| Crystal | Space group | Case | experimental value | Functional | Remark | Result |
|---|---|---|---|---|---|---|
| FeRh4 | I4/m | - | - | PBEsol | not the ground state | incompressibility 257 GPa |
| In3AlAs4 | P-4m2 | - | - | r2SCAN | without LO-TO splitting | highest phonon wavenumber at q = 0 (without LO–TO splitting) 348 cm^-1 |
| Al2ZnW | I-4m2 | - | - | HISS | - | lowest zone-centre optic mode frequency (negative when imaginary) 148.2 cm^-1 |
| VMoS2Se2 | P3m1 | - | - | HSE06+D3(BJ) | without LO-TO splitting | highest phonon wavenumber at q = 0 (without LO–TO splitting) 470 cm^-1 |
| Ru2Ni | P-3m1 | +1.6% biaxial strain in the (0001) plane | - | r2SCAN | - | ab-plane electron-phonon resistivity at 300 K 17.34 μΩ cm; phonon contribution to the c-axis resistivity at 300 K 26.49 μΩ cm; electron-phonon coupling parameter 0.876; electron MFP at 300 K 2.743 nm |
| B1 TiC | - | uniaxial strain ε = +2% along [111] | - | HISS | without LO-TO splitting | highest phonon wavenumber at q = 0 (without LO–TO splitting) 524 cm^-1 |
| BiGa | Fm-3m | - | - | TASK | - | average DOS within approximately ±0.2 eV of the Fermi level 0.523 states/eV per atom; avg. Fermi velocity vF 12.98 10⁵ m/s |
| ordered ZrTe1.75Se0.25 | P3m1 | - | - | r²SCAN+D3(BJ) | - | volume per atom 30 A^3/atom |
| BeGeN2 | I-42d | +0.8% biaxial strain in the (001) plane | unstrained BeGeN2 (Pmc21): band gap = 4.9 eV (powder, diffuse reflectance) | TM | - | computed Eg 3.2 eV |
| Sc2SbBi | P63/mmc | at 2 GPa | - | PET-OMat-S (machine-learned potential) | - | volume per atom 26 A^3/atom |
| Zn3PbSTe3 | R3m | - | - | r2SCAN | - | computed direct band gap 0.669 eV |
| ZrHf2Se2Te4 | P3m1 | uniaxial strain ε = +0.8% along [11-20] | - | r²SCAN+D3(BJ) | without LO-TO splitting | highest phonon wavenumber at q = 0 (without LO–TO splitting) 238 cm^-1 |
| MoW2Ta | Imm2 | - | - | r2SCAN | - | average DOS within approximately ±0.2 eV of the Fermi level 0.357 states/eV per atom; avg. Fermi velocity vF 8.074 10⁵ m/s |
| Zr2Te3SeCl4 | Cm | - | - | PET-MAD-S 1.6 (machine-learned potential) | - | volume per atom 30 A^3/atom |
| Pd4BaO8 | R-3m | - | - | PBEsol | - | lowest zone-centre optic mode frequency (negative when imaginary) -143.8 cm^-1 |
| SnCsCl3 | I4/mcm | - | SnCsCl3 (cubic perovskite, Pm-3m): band gap = 2.83 eV (powder, 300 K, UV-visible diffuse reflectance) | rSCAN | - | computed Eg 1.3 eV |